First-principles data

crystal & space group & case & functional & remark & result & experiment \\
\hline
monoclinic S₂SeSnTeZr & #7 & 2 + 2 superlattice & SevenNet-l3i5 (machine-learned potential) & - & heat of formation -0.79 eV atom⁻¹ & - \\
Ag8InSbBi2 & P-4m2 & 2 + 2 superlattice & DFT-PBEsol & - & near-Fermi-level density of states (DOS, window half-width ≈ 0.4 eV) 0.317 states/eV per atom & - \\
monoclinic CuRu₄ & #12 & - & DFT (LDA) & - & near-Fermi-level density of states (DOS, window half-width ≈ 0.4 eV) 1.034 states/eV per atom & - \\
tetragonal CeO₄Sn & #123 & 1 + 1 superlattice & WC & doubtful & hole effective mass (harmonic mean over directions) 1.341 m_e & - \\
tetragonal SbTeU & #129 & - & WC & - & near-Fermi-level density of states (DOS, window half-width ≈ 0.4 eV) 2.123 states/eV per atom; degree of spin polarisation around EF 86.36 %; highest spin magnetic moment among all atomic sites 2.297 Bohr magnetons & ordered moment = 1.93 μB (tetragonal P4/nmm, single crystal, for U, magnetization) \\
orthorhombic Fe₃Pt & #59 & - & PET-OMat-S (machine-learned potential) & - & Hill-averaged shear modulus GH 83.01 GPa; Hill Young's modulus EH 197.2 GPa; Γ-point frequency of the computational cell's topmost phonon branch 264.0 1/cm; Voigt-Reuss-Hill Poisson ratio ν_VRH 0.188; polycrystalline longitudinal sound velocity 4.070 km s⁻¹; transverse sound velocity vt of the polycrystalline aggregate 2.524 km s⁻¹ & - \\
cubic PdTi₃ & #223 & - & DFT-PBEsol & - & calculated band gap Eg 0.00 eV & - \\
monoclinic CoIrTi₈ & #11 & 2 + 2 superlattice & DFT-r2SCAN & - & heat of formation -0.30 eV atom⁻¹ & - \\
orthorhombic Ge₂Mo₂NbZr & #31 & - & r2SCAN+D3(BJ)-ATM & - & heat of formation -0.50 eV atom⁻¹ & - \\
orthorhombic Cu₂InNi₂Sb & #44 & 1 + 1 superlattice & vdW-DF-cx & - & near-Fermi-level density of states (DOS, window half-width ≈ 0.4 eV) 0.685 states/eV per atom & - \\
orthorhombic CuRhZr₂ & #65 & 1 + 1 superlattice & BEEF-vdW & - & near-Fermi-level density of states (DOS, window half-width ≈ 0.4 eV) 1.000 states/eV per atom & - \\
orthorhombic ordered Rb₀.₅K₀.₅CuC₂ & #47 & 2 + 2 superlattice & DFT-PBEsol & - & 50th-percentile optical transition energy 4.060 eV & - \\